First-principles data

At the PBE0@PBE level, 14H-silicon carbide (+1.5% biaxial strain in the (10-10) plane, other dimensions held) shows a computed band gap of 3.24 eV. In the lab, unstrained SiC (4H, P63mc) shows a band gap of 3.3 eV. At the PBE level, NiHfO3 [R-3] (no spin) shows a lattice constant a of 5.316 Å, a lattice constant c of 13.84 Å, a density of 8.385 g/cm³ and a mean distance to the nearest neighbour of 2.045 Å. At the PBEsol level, PtPdSi [F-43m] shows a lowest optical phonon at the zone centre (negative if imaginary) of 181.1 cm⁻¹. According to PBE+D3(BJ), monoclinic AgH₈Li₂N₄Na [C2] (+3.6% uniaxial strain along [001]) has an electron effective mass of 0.57 m_e. At the GFN1-xTB (tight binding) level, fcc iridium shows a shear modulus (Hill average) of 108.5 GPa, a Young's modulus (Hill average) of 277.8 GPa, an elastic constant C11 of 348.3 GPa, an elastic constant C12 of 141.7 GPa, an elastic constant C44 of 112.1 GPa and a Poisson's ratio (Hill average) of 0.280. In experiments on Ir (Fm-3m), the shear modulus is 214 GPa, the Young's modulus is 510 GPa, the C11 is 600 GPa (fcc, 298 K, adiabatic), the C12 is 242 GPa (single crystal, 300 K), the C44 is 256 GPa (single crystal, 300 K) and the Poisson's ratio is 0.26 (fcc, 298 K, annealed). According to PBEsol, tetragonal Ge₂N₄Si [I4̄2d] has a volume of 10.7 Å³/atom. At the SevenNet-0 (machine-learned potential) level, L12 Au3Ni [Pm-3m] shows a bulk modulus of 145 GPa. According to MACE-MPA-0 (machine-learned potential), tetragonal ZnSnSb₂ (zinc tin antimonide) [I4̄2d] (at 4 GPa) has a volume of 29.9 Å³/atom. At the PBEsol level, rhombohedral GaInNSb [R3m] (+0.8% biaxial strain in the (10-10) plane) (remark: doubtful) shows a mean Fermi velocity of 4.131 10⁵ m/s and an energy relative to the unstrained cell of 0.938 meV/atom. According to PBEsol, tetragonal ordered RbCaAs₀.₅Sb₀.₅ [P4mm] (+0.5% biaxial strain in the (001) plane) has a lattice constant a of 5.240 Å, a lattice constant c of 8.121 Å, a density of 3.335 g/cm³, a mean distance to the nearest neighbour of 3.199 Å, a shortest distance from Ca to its first shell of neighbours of 2.965 Å and a longest distance from Ca to its first shell of neighbours of 3.121 Å. According to PBE, AgFeC2O6 [R-3] (-2% uniaxial strain along [0001]) (remark: not the ground state) has a largest spin moment on one atom of 3.803 μB, an energy relative to the unstrained cell of 0.689 meV/atom and a uniaxial stress, positive in tension of -0.990 GPa. At the HSE06@PBE level, tetragonal BaGaLiP₂ [I4̄m2] (+1% uniaxial strain along [001]) shows a computed smallest direct gap of 1.260 eV. According to WC, cubic strontium hafnate has a computed band gap of 3.64 eV. In experiments on it, the band gap is 6.1 eV (cubic perovskite). At the PBE+U level, tetragonal BaO₆PbZr₂ [I4mm] (remark: doubtful) shows a hole mass (harmonic mean over directions) of 1.095 m_e. At the MACE-MPA-0 (machine-learned potential) level, Ag2Cu3NiSn2 [R3m] (at 3 GPa) shows a volume of 15.5 Å³/atom. At the SCAN level, hexagonal HPZn₂ [P6̄m2] (at 6 GPa) (remark: doubtful: the average over energy may be far from the value at the Fermi level itself, and can even change the other way) shows a density of states within about 0.2 eV of the Fermi level of 0.040 states/eV per atom. According to PBE+D3(BJ), HfSnS2Se2 [P2/m] (+1.5% biaxial strain in the (100) plane) has a lowest optical phonon at the zone centre (negative if imaginary) of 43.79 cm⁻¹. At the r²SCAN level, hexagonal ordered W₀.₅Mo₀.₅Se₂ [P6̄m2] (remark: doubtful: it includes the strain energy of another functional's geometry) shows a formation energy of -0.66 eV/atom. According to LDA, cubic BiNiSc [F4̄3m] (on the lattice of ScNiSb) has a shear modulus (Hill average) of 76.43 GPa, a Young's modulus (Hill average) of 197.0 GPa, an elastic constant C11 of 269.3 GPa, an elastic constant C12 of 98.16 GPa and an elastic constant C44 of 70.88 GPa. At the GFN1-xTB (tight binding) level, tetragonal GeSi₂ [I4̄m2] (+0.5% biaxial strain in the (001) plane) (remark: without LO-TO splitting) shows a highest zone-center phonon of 429 cm-1. According to WC, spinel zinc ferrite [Fd3̄m] (spins ferromagnetic) (remark: doubtful) has a density of states within about 0.4 eV of the Fermi level of 1.013 states/eV per atom and a largest spin moment on one atom of 3.186 μB. Experiment gives ZnFe2O4 (Fd-3m) an ordered moment of 3 μB (single crystal, for Fe, 6 K, single-crystal neutron diffraction). According to PBE, monoclinic NaHSeO₄ (sodium hydrogen selenate) [P2₁/c] (-1.2% uniaxial strain along [001]) has a computed smallest direct gap of 3.572 eV. At the PBE level, HoMn4Co5Ga4 [I4/mcm] shows a formation energy of -0.15 eV/atom. At the PBEsol level, rhombohedral CoMnO₆Ti₂ [R3] (remark: not the ground state) shows a formation energy of -2.31 eV/atom. At the PBE level, L11 NiCu [R-3m] (at 1.5 GPa) shows a volume of 11.2 Å³/atom. At the LDA level, L12 Ni₃Ti [Pm3̄m] shows a formation energy of -0.52 eV/atom. In experiments on Ni3Ti (P63/mmc), the formation enthalpy is -0.437 eV per atom (by direct synthesis calorimetry). According to PBE, Ba2AlTaO6 [P4/mmm] (remark: doubtful) has an electron effective mass of 0.43 m_e. According to LDA, trigonal Cu₂GaO₄Sc [P3̄m1] (remark: doubtful) has a hole mass (harmonic mean over directions) of 1.028 m_e. According to PBE, tetragonal ordered BaZr₀.₅Ti₀.₅O₃ [P4/mmm] (+3% biaxial strain in the (110) plane) has a lattice constant a of 5.860 Å, a lattice constant c of 4.274 Å, a density of 5.774 g/cm³, a mean distance to the nearest neighbour of 2.223 Å, a shortest distance from Ba to its first shell of neighbours of 2.930 Å and a longest distance from Ba to its first shell of neighbours of 3.011 Å. According to r²SCAN, baddeleyite-type NOTa (remark: doubtful) has a hole mass (harmonic mean over directions) of 1.228 m_e. According to rev-vdW-DF2, monoclinic IIn₄SSe₂ [Cm] (at 4 GPa) has a volume of 25.6 Å³/atom. At the PET-OMat-S (machine-learned potential) level, monoclinic Cr₃Te₄ [C2/m] (-2% biaxial strain in the (010) plane) shows an energy relative to the unstrained cell of 5.045 meV/atom and a mean in-plane stress, positive in tension of -1.637 GPa.